Formula & Space group & Case & experimental value & Functional & Theoretical band gap [eV] \\
\hline
Mg2Sn2As3 & R3m & -1% biaxial strain in the (10-10) plane & - & DFT-PBE & 0.0 \\
SnPbO2 & Cmc2_1 & under biaxial strain of +1.5% in the (001) plane & - & vdW-DF-C09 & 1.3 \\
ordered SrHf0.5Zr0.5O3 & P4/mmm & - & - & DFT-r2SCAN & 4.1 \\
Ba2SbTaO6 & P4/mmm & - & - & DFT-HSE06 & 0.0 \\
B2NP & P-6m2 & keeping the B2NAs lattice & - & DFT (LDA) & 0.0 \\
MgLiN & F-43m & - & MgLiN (alloy, Fm-3m): band gap = 3.3 eV & DFT-PBEsol & 2.4 \\
NiCuAl4 & P4/mmm & - & - & DFT-PBEsol & 0.0 \\
Cu2MnSnO4 & I-42m & - & - & PBE+U & 0.0 \\
Ba2ZrSnO6 & P4/mmm & - & BaZr0.5Sn0.5O3 (alloy, Pm-3m): band gap = 4.2 eV (UV-vis diffuse reflectance at room temperature) & mBJ & 3.6 \\
ordered Ga0.5Al0.5N & Pmc2_1 & under uniaxial strain of -2% in the [010] direction & - & DFT-r2SCAN & 3.6 \\
CoTa2 & Fm-3m & keeping the CoCu2 lattice & unstrained CoTa2 (C16, I4/mcm): band gap = 0 eV (a metal, no gap) & DFT-PBEsol & 0.0 \\
paraelectric LiNbO3 & R-3c & under biaxial strain of +1.5% in the (0001) plane & unstrained LiNbO3 (R3c): optical gap = 3.8 eV (single crystal, onset of fundamental absorption, approximate) & rev-vdW-DF2 & 2.4 \\
monoclinic HfO2 & P21/c & - & band gap = 5.8 eV (monoclinic) & TPSS & 4.0 \\
InGaO3 & R-3 & under uniaxial strain of -2.4% in the [1-100] direction & unstrained InGaO3 (β-Ga2O3 type, C2/m): band gap = 3.3 eV (approximate) & DFT-HSE06 & 3.1 \\
ordered Cs0.5K0.5GeBr3 & Pm & - & - & rev-vdW-DF2 & 3.0 \\
Ca2ZrSnO6 & P4/mmm & - & - & HSE06@PBE & 4.5 \\
CuPt-ordered InGaSb2 & R3m & - & Ga0.5In0.5Sb (alloy, F-43m): band gap = 0.34 eV & B3LYP & 0.0 \\
rutile GeO2 & P42/mnm & -0.5% biaxial strain in the (001) plane & unstrained GeO2 (rutile, P42/mnm): optical gap = 5.35 eV (direct-allowed transition) & DFT-PBE & 1.2 \\
Ga3PAs2 & P3m1 & P3m1 order with 33% unlike pairs & - & PBE+SOC & 0.7 \\
ordered Sc0.5In0.125Al0.25Ga0.125N & P2/m & under uniaxial strain of +2% in the [010] direction & - & DFT-PBEsol & 0.8 \\
YGa2AlP4 & Pm & - & - & DFT (LDA) & 0.8 \\
rhombohedral Sb & R-3m & pressure: 1.5 GPa & Sb (amorphous) at ambient pressure: band gap = 0.1 eV & MS2 & 0.0 \\
ordered Mg0.5Zn0.5Se & P3m1 & P3m1 ordered phase, 12% dissimilar pairs & - & HSE06@PBE & 2.8 \\
ordered Ba0.5Sr0.5Hf0.5Zr0.5O3 & R-3m & under uniaxial strain of +1% in the [1-100] direction & - & DFT-PBEsol & 3.3 \\
vacancy-ordered double perovskite Rb2SnCl6 & - & under uniaxial strain of -1.5% in the [110] direction & unstrained Rb2SnCl6 (Fm-3m): optical gap = 4.42 eV (powder, diffuse reflectance) & DFT-HSE06 & 3.8 \\
RuCoNiAl & F-43m & - & - & WC & 0.0 \\
CdFe2O4 & I41/amd & - & CdFe2O4 (Fd-3m): band gap = 2.3 eV (n-type electrode) & DFT-PBEsol & 0.0 \\
Bi3SbTe6 & - & two-dimensional crystal, ε_biax = +1% in plane & - & HSE06@PBE & 1.2 \\
tetragonal BaO2 & I4/mmm & - & - & HSE06@PBE & 3.9 \\
Ta5N6 & P6_3/mcm & under biaxial strain of +1% in the (0001) plane & - & DFT-PBEsol & 0.0 \\
SbGaP2 & P3m1 & - & - & DFT-HSE06 & 0.0 \\
VSnS4 & P2/m & under biaxial strain of +3% in the (100) plane & - & rVV10 & 0.0 \\